formula; space group; system; functional; remark; result; experimental value
RbBS2; -; (11-20) surface slab, ≈8 Å thick, Rb → Cs substitution at the outermost Rb sites; sX-LDA; -; electron affinity 1.17 eV; -
Mn3Fe9Co2Ni; Cm; -; MACE-MPA-0 (machine-learned potential); -; "transverse speed of sound in a polycrystal 2.539 km/s; elastic Debye temperature 376.7 K"; -
monoclinic Ag3Cu2Pt; Cm; -; EAM (force field); doubtful: it relaxed to a cell whose proportions differ from the given one's by over 8%; "shear modulus (Hill average) 38.65 GPa; Young's modulus (Hill average) 105.9 GPa; highest zone-centre vibration of the computed cell 212.1 cm⁻¹; energy of mixing from PtCu5 and PtAg5 in the C2/m structure 66.47 meV/atom; Poisson's ratio (Hill average) 0.370; longitudinal speed of sound in a polycrystal 3.945 km/s"; -
β-Co2P2O7; -; -; HSE06; -; volume 10.9 Å³/atom; volume = 11.36 Å³/atom (298 K, diffraction)
tetragonal AgCaBa4; P4/mmm; (110) face, film thickness 11.6 Å; PBEsol; -; density of states within about 0.2 eV of the Fermi level 1.372 states/eV per atom; -
monoclinic Mo3VGe5Si3; Pm; neutral antisite vanadium on the Mo sublattice (site 1 of 3), supercell of 24 atoms; HSE12s; -; density of states within about 0.4 eV of the Fermi level 0.277 states/eV per atom; -
tetradymite-type Sb2SeTe2; R-3m; -; HSE06+D3(BJ); -; "computed widest gap near the Fermi level 0.429 eV; computed gap between filled and empty levels 0.429 eV"; band gap = 0.34 eV (296 K, optical transmission)
trigonal NbZrHf2S8; P3m1; -; r2SCAN; -; density of states within about 0.4 eV of the Fermi level 0.216 states/eV per atom; -
monoclinic RhMo5Nb6; C2/m; -; PBEsol; -; density of states within about 0.4 eV of the Fermi level 0.599 states/eV per atom; -
cubic Al2Rh6B; Fm-3m; -; HSE06; -; density of states within about 0.4 eV of the Fermi level 0.456 states/eV per atom; -
tetragonal YLiS2; I4_1/amd; -; PBEsol; -; bulk modulus 59 GPa; -
Rb2PdI6; I4/m; neutral I vacancy (5-fold site), 36-atom cell; MS2; -; "net spin moment of the cell 1 μB; largest spin moment on one atom 0.377 μB"; -
triclinic GaIn4BAs6; P1; neutral antisite Ga on the In sublattice (site 4 of 4), supercell of 36 atoms; r2SCAN; -; computed gap between filled and empty levels 0.027 eV; -
orthorhombic Zn2MgSe2Te; Imm2; (100) face, film thickness 4.1 Å; r²SCAN+SOC; doubtful: it includes the strain energy of another functional's geometry; surface energy 0.29 J/m2; -
Y2Si2O7; P21/m; Lu substituting for Y, 1 in 8; r2SCAN; -; "computed widest gap near the Fermi level 5.954 eV; computed gap between filled and empty levels 5.954 eV"; -
hexagonal SnCu3; P6_3/mmc; Ta at the Cu position, 1/18 substitution; r²SCAN+SOC; -; density of states within about 0.4 eV of the Fermi level 0.315 states/eV per atom; -